Sc$_2$GeSiO$_7$ (space group Cm) was studied in GGA-PBE, where its volume equals 12 Å³/atom. Pb$_3$SnSeTe$_3$ (space group P4/mmm) (+0.5% uniaxial strain parallel to [110]) was studied in GFN1-xTB (tight binding), where its volume equals 28 Å³/atom. fcc Cu was studied in revTPSS, where its volume equals 11 Å³/atom. In experiments on it, the volume is 11.81 Å³/atom (diffraction). FeCoPdCu (space group Pmmm) (biaxial ε$_∥$ = -1.5%, (001) plane) was studied in PET-OMat-S (machine-learned potential), where its volume equals 12 Å³/atom.